ZrPt2SSe5 (P3m1); DFT-LDA; calculated band gap 0.0 eV
TiO2 (Pmmn); HSE06+BSE; binding energy of the lowest direct exciton 0.578 eV; energy of the lowest bright exciton 4.118 eV; refractive index at 589 nm with excitons 2.435 [lab value: TiO2 (P42/mnm): exciton binding = 0.004 eV (by wavelength-modulated optical absorption, on a single crystal); TiO2 (phase not stated): refractive index = 2.7 (at 632 nm, 298 K)]
C6Si5W (No. 156); HSE06 hybrid DFT; density of states within about 0.4 eV of the Fermi level 0.124 states/eV per atom
beryllium selenide (No. 129); r2SCAN+D3(BJ); volume 18 Å³ per atom
HfO2Zr (No. 150); LAK; volume 13 Å³ per atom
Ag3Al2Cu3 (No. 189), lattice parameters set to Au3Ag3Al2 values; r2SCAN meta-GGA; density of states within about 0.2 eV of the Fermi level 0.247 states/eV per atom
H6IrLa (No. 166), under biaxial strain of +1.2% in the (11-20) plane; DFT (PBEsol); calculated band gap 2.2 eV
CSi3Sn2 (No. 44), under biaxial strain of -1.5% in the (100) plane; r2SCAN meta-GGA; volume 20 Å³ per atom
NiSiGe (F-43m); r2SCAN meta-GGA; density of states within about 0.2 eV of the Fermi level 0.302 states/eV per atom; mean Fermi velocity 7.762 10⁵ m/s; Drude plasma energy (mean over directions) 6.167 eV; resistivity times mean free path, ρλ (mean over directions) 11.58 10⁻¹⁶ Ω m²
K3CuAg2C6 (C2/m); r2SCAN meta-GGA; static permittivity 6
AsCa2Cs2P (No. 99); r2SCAN meta-GGA; volume 36 Å³ per atom
AsMgScY2 (No. 123); SevenNet-0 (machine-learned potential); volume 30 Å³ per atom
AuO2Sc (No. 166); AM05; hole mass (harmonic mean over directions) 0.389 m_e
Ag2RuW (No. 119); r2SCAN meta-GGA; density of states within about 0.2 eV of the Fermi level 0.580 states/eV per atom; mean Fermi velocity 2.940 10⁵ m/s
Fe3Ge (Fm-3m), -2.4% uniaxial strain along [111]; HSE06 hybrid DFT; lowest optical phonon at the zone centre (negative if imaginary) 166.3 cm⁻¹
barium digermanide (No. 166); r2SCAN meta-GGA; energy of formation -0.5 eV per atom